Task: estimate the DFT-PBE result for PbZrO3 (lead zirconium oxide) (#99) (+3.6% biaxial strain in the (100) plane).
Answer: atomic volume 15.8 Å³ per atom
In the lab, unstrained PbZrO3 (Pbam) shows a volume of 14.27 Å³/atom (100 K, diffraction).

Task: estimate the DFT (LDA) result for CrCS (#31) (+0.8% biaxial strain in the (001) plane).
Answer: atomic volume 10.7 Å³ per atom

Q: What does SevenNet-l3i5 (machine-learned potential) give for rock-salt hafnium mononitride (+1% biaxial strain in the (001) plane)?
A: The atomic volume is 11.8 Å³ per atom.
In experiments on unstrained HfN (Fm-3m), the volume is 11.53 Å³/atom (diffraction).

Task: estimate the PET-OMat-S (machine-learned potential) result for Co8Ta3Ti (#115) (-2% biaxial strain in the (001) plane).
Answer: atomic volume 12.2 Å³ per atom

Q: What does SevenNet-0 (machine-learned potential) give for Li2Na2OSe (#160)?
A: The atomic volume is 17.2 Å³ per atom.

Task: estimate the Stillinger-Weber (force field) result for ordered CdSe0.25Te0.75 (#160).
Answer: atomic volume 32.3 Å³ per atom

Task: estimate the DFT-PBEsol result for Pd2ThGe2 (#139).
Answer: atomic volume 18.5 Å³ per atom

Task: estimate the PBE+D3(BJ) result for ordered InSe0.5S0.5 (#11).
Answer: atomic volume 24.6 Å³ per atom

Task: estimate the rSCAN result for CrMoC2 (R-3m) (+2% biaxial strain in the (0001) plane).
Answer: atomic volume 9.9 Å³ per atom

Task: estimate the PET-OMat-S (machine-learned potential) result for In2Mn6CN (#123) (-0.5% biaxial strain in the (001) plane).
Answer: atomic volume 12.1 Å³ per atom

Q: What does DFT-PBE give for cubic perovskite barium titanium oxide?
A: The atomic volume is 13.2 Å³ per atom.
Measurements on it find a volume of 13.61 Å³/atom (diffraction).

Task: estimate the DFT-r2SCAN result for Ti2HfSiO8 (#12).
Answer: atomic volume 10.2 Å³ per atom

Task: estimate the GFN1-xTB (tight binding) result for TiS2 (titanium(IV) sulfide) (#164) (-1.2% uniaxial strain along [1-100]) (remark: doubtful: it relaxed to a cell whose proportions differ from the given one's by over 8%).
Answer: atomic volume 17.2 Å³ per atom
In experiments on unstrained TiS2 (P-3m1), the volume is 19.14 Å³/atom (diffraction).

Q: What does DFT-PBEsol give for Zn4Mn3Fe (#123)?
A: The atomic volume is 12.5 Å³ per atom.

Q: What does PET-OMat-S (machine-learned potential) give for Y3LaO6 (#146) (+1.2% biaxial strain in the (0001) plane)?
A: The atomic volume is 15.6 Å³ per atom.

Task: estimate the DFT-PBEsol result for Zr2Pb4Sb2O13 (#44).
Answer: atomic volume 14.5 Å³ per atom

Q: What does DFT-PBEsol give for Al5Ni (#38)?
A: The atomic volume is 14.7 Å³ per atom.

Task: estimate the DFT-PBE result for ordered ZnS0.5Se0.5 (#156).
Answer: atomic volume 21.9 Å³ per atom

Q: What does DFT (LDA) give for RbMgF3 (rubidium magnesium fluoride) (#221)?
A: The atomic volume is 12.6 Å³ per atom.

Task: estimate the DFT-r2SCAN result for marcasite-type RuP2 (Pnnm).
Answer: atomic volume 14.6 Å³ per atom
In the lab, it shows a volume of 14.42 Å³/atom (diffraction).

Q: What does DFT-PBEsol give for Sn2MgO5 (#63) (-1% uniaxial strain along [010])?
A: The atomic volume is 13.0 Å³ per atom.

Task: estimate the MACE-MPA-0 (machine-learned potential) result for ordered ZnIn0.5Al1.5 (#42).
Answer: atomic volume 18.0 Å³ per atom

Q: What does PET-OMat-S (machine-learned potential) give for Cd2SnSe2Te (P3m1) (at 1.5 GPa)?
A: The atomic volume is 26.0 Å³ per atom.

Task: estimate the DFT-PBE result for ordered Sr0.75Ca0.25Se (#65).
Answer: atomic volume 30.1 Å³ per atom

Q: What does DFT-PBEsol give for SnTiBa2O6 (#123)?
A: The atomic volume is 13.4 Å³ per atom.

Q: What does PET-OMAD-S (machine-learned potential) give for SnAs2Te4 (#119)?
A: The atomic volume is 28.9 Å³ per atom.

Task: estimate the PET-OMAD-S (machine-learned potential) result for HfSi2N4 (#9) (-1.2% uniaxial strain along [100]).
Answer: atomic volume 10.5 Å³ per atom

Task: estimate the PET-OMat-S+D3(BJ) (machine-learned potential) result for CuAlCl4 (P2/m) (+2.4% uniaxial strain along [100]).
Answer: atomic volume 21.0 Å³ per atom
Experiment gives unstrained CuAlCl4 (Pna21) a volume of 25.06 Å³/atom (293 K, diffraction).

Task: estimate the PET-MAD-S 1.6 (machine-learned potential) result for MoSi2-type Ni2Ta (at 15 GPa).
Answer: atomic volume 12.1 Å³ per atom
When Ni2Ta (I4/mmm) at ambient pressure is measured, the volume is 13.23 Å³/atom (diffraction).

Task: estimate the DFT-PBE result for PtWTa2Si4 (#6) (+1.5% uniaxial strain along [010]).
Answer: atomic volume 15.2 Å³ per atom

Task: estimate the PBE+D3(BJ) result for SnAl2ZnO6 (#164) (-2% biaxial strain in the (0001) plane).
Answer: atomic volume 11.2 Å³ per atom

Task: estimate the PBE+D3(BJ) result for WReS3Se (P3m1).
Answer: atomic volume 17.7 Å³ per atom